Calculated properties

At the r²SCAN+U level, triclinic NaFe<sub>11</sub>O<sub>16</sub> [#1] shows a formation energy of -1.66 eV per atom.
As measured, NdCu3Ru4O12 (Im-3) has a volume of 10.36 Å³/atom (diffraction). At the r²SCAN level, NdCu3Ru4O12 [Im-3] shows a volume of 10.4 Å³ per atom.